Computed values

Within vdW-DF-C09, the sodium lithium manganese iodide NaLiMnI<sub>4</sub> (I-4) is found to have a hole mass (harmonic mean over directions) of 1.213 m_e and a largest spin moment on one atom of 4.440 μB.
CaLa<sub>2</sub>Pt<sub>2</sub> intermetallic (P4/mbm) was studied in GGA-PBEsol, where its elastic constant C33 equals 111.5 GPa, its elastic constant C44 equals 22.19 GPa, its Poisson's ratio (Hill average) equals 0.378, its longitudinal speed of sound in a polycrystal equals 3.287 km/s, its transverse speed of sound in a polycrystal equals 1.457 km/s and its elastic Debye temperature equals 166.4 K.
Within HISS, the (110) surface plane of hafnium nickel carbide Hf<sub>2</sub>NiC (Cmcm) (16.4 Å film) is found to have a density of states within about 0.2 eV of the Fermi level of 0.345 states/eV per atom.
Ta<sub>2</sub>CoRu<sub>3</sub> intermetallic (R-3m) was studied in r2SCAN meta-GGA (remark: doubtful: it includes the strain energy of another functional's geometry), where its formation energy equals -0.07 eV/atom.
Within HSE06 hybrid DFT, the (100) Cs<sub>2</sub>SnBr<sub>4</sub>I<sub>2</sub> surface (I4/mmm) (4.0 Å film) is found to have a mean distance to the nearest neighbour of 2.918 Å, a distance between the film's outermost nuclei of 3.710 Å and a shortest distance between two atoms of 2.642 Å.
The (100) surface of MgCoGe (P4/nmm) (5.8 Å film) was studied in r2SCAN meta-GGA, where its surface energy equals 1.50 J/m2.
In<sub>Ti</sub> (next to 9 Pd and 5 Ti) in Ti<sub>3</sub>Pd<sub>5</sub> intermetallic (P4/mmm) (8.33% In) was studied in OFR2, where its density of states within about 0.4 eV of the Fermi level equals 0.650 states/eV per atom.
Within DFT-LDA, H substituting for O (site 1 of 2) in MgMn2SnO6 (R3) (1 in 24) is found to have a net spin moment of the cell of 33 μB and a largest spin moment on one atom of 4.665 μB.
Within HSE12, Au<sub>Pd</sub> (14-fold site) in palladium boride Pd<sub>3</sub>B (Pnma) (1 in 24) is found to have a density of states within about 0.4 eV of the Fermi level of 0.256 states/eV per atom.
Hf2CuGa2 (P4/mbm) was studied in GGA-PBEsol, where its shear modulus (Hill average) equals 72.81 GPa, its Young's modulus (Hill average) equals 185.6 GPa, its elastic constant C11 equals 187.1 GPa, its elastic constant C12 equals 126.7 GPa, its elastic constant C13 equals 96.76 GPa and its elastic constant C33 equals 219.9 GPa.
Within GGA-PBEsol, the (11-20) surface plane of mercury zinc telluride HgZn<sub>4</sub>Te<sub>5</sub> (R3m) (4.4 Å film) is found to have an ionization energy of 5.30 eV.
A (10-11) film of Zn<sub>4</sub>Al intermetallic (about 10 Å thick ({733} on the underlying cubic axes)) was studied in BEEF-vdW, where its work function equals 4.34 eV.
Within HSE06 hybrid DFT, the (010) surface of AgIn2SbTe2 (Cmc21) (11.8 Å film) is found to have a surface energy of 0.19 J/m2.
Within r2SCAN meta-GGA, MgHf<sub>2</sub>In<sub>3</sub> intermetallic (Cmmm) is found to have a lattice constant a of 4.192 Å, a lattice constant b of 13.65 Å and a lattice constant c of 4.469 Å.
Mn<sub>Cr</sub> in TiCr<sub>2</sub>Pt<sub>9</sub> intermetallic (P4/mmm) (1 in 8) was studied in GGA-PBEsol, where its density of states within about 0.4 eV of the Fermi level equals 0.852 states/eV per atom, its spin polarisation near the Fermi level equals 51.22 %, its net spin moment of the cell equals 23.42 μB and its largest spin moment on one atom equals 3.851 μB.
Within PET-OMat-S (machine-learned potential), neutral V<sub>S</sub> (site 6 of 8) in beryllium cadmium zinc sulfide BeCdZn<sub>2</sub>S<sub>4</sub> (Cm) (32-atom cell, from the pure elements) is found to have a formation energy of 2.90 eV.
Within r²SCAN+D3(BJ), the (001) surface of K2IrO4 (C2/m) (5.8 Å film) (remark: doubtful: it includes the strain energy of another functional's geometry) is found to have a surface energy of 0.56 J/m2.
the hafnium telluride Hf<sub>2</sub>Te (C2/m) was studied in r2SCAN meta-GGA, where its density of states within about 0.4 eV of the Fermi level equals 0.669 states/eV per atom.
Within r²SCAN+SOC, the (11-20) surface plane of gold indium antimonide AuInSb (P3m1) (6.1 Å film) is found to have a work function of 4.53 eV.
the magnesium indium tin oxide MgIn<sub>2</sub>SnO<sub>6</sub> (R3) was studied in HSE06 hybrid DFT, where its volume equals 11.9 Å³/atom.
Within DFT-LDA, neutral V<sub>P</sub> (site 2 of 4) in B<sub>7</sub>P<sub>4</sub>AsSb<sub>2</sub> (Cm) (28-atom cell, from the pure elements) (remark: doubtful: it includes the strain energy of another functional's geometry) is found to have a formation energy of 5.83 eV.
Nb substituting for V in scheelite-type ScVO4 (I41/a) (1 in 8) was studied in r2SCAN meta-GGA, where its theoretical widest gap near the Fermi level equals 2.772 eV and its theoretical gap between filled and empty levels equals 2.772 eV. As measured, undoped ScVO4 (I41/amd) has an optical gap of 3.49 eV (77 K, lowest band of the luminescence excitation spectrum).
B<sub>Si</sub> in Cu<sub>2</sub>ZnSiSe<sub>2</sub>Te<sub>2</sub> (C2) (1 in 4) was studied in MACE-MPA-0 (machine-learned potential), where its substitution energy equals 1.03 eV.
HgB<sub>2</sub>C<sub>8</sub>N<sub>8</sub> (P-3m1) was studied in HSE12+SOC, where its mean electron effective mass equals 1.35 m_e.
Within r2SCAN meta-GGA, the (010) MgCdSeTe surface (Cc) (8.8 Å film) is found to have a theoretical smallest direct gap of 2.494 eV.
Neutral Li<sub>i</sub> in scandium indium gallium nitride Sc<sub>2</sub>InGaN<sub>4</sub> (Pmmm) (32-atom cell, from the pure elements) was studied in r2SCAN meta-GGA, where its formation energy equals 1.97 eV.
Within GGA-PBEsol, a neutral Mn vacancy in MnB2GeO6 (R-3) (40-atom cell) is found to have a net spin moment of the cell of 13 μB and a largest spin moment on one atom of 3.771 μB.
Within PBEsol+DMFT, Fe<sub>6</sub>Ga intermetallic (R-3m) is found to have a largest lasting moment of a d shell in the paramagnet of 2.210 μB and a largest instantaneous moment of a d shell of 2.554 μB.
The (001) surface of Mn4CuS8 (F-43m) (4.6 Å film) was studied in r2SCAN meta-GGA (remark: not the ground state), where its density of states within about 0.2 eV of the Fermi level equals 0.290 states/eV per atom, its spin polarisation near the Fermi level equals 99.58 % and its largest spin moment on one atom equals 3.468 μB.
Within mBJ, PbSi<sub>4</sub>O<sub>9</sub> (P-6c2) is found to have a theoretical band gap of 5.06 eV.
The (0001) surface plane of Ca<sub>4</sub>Ag<sub>2</sub>Ga intermetallic (R-3m) (8.3 Å film) was studied in optPBE-vdW, where its density of states within about 0.2 eV of the Fermi level equals 0.711 states/eV per atom.
the cesium cobalt chloride Cs<sub>3</sub>CoCl<sub>5</sub> (I4/mcm) was studied in GGA-PBEsol, where its largest spin moment on one atom equals 2.360 μB. As measured, it has an ordered moment of 3.2 μB (tetragonal, for Co, neutron diffraction).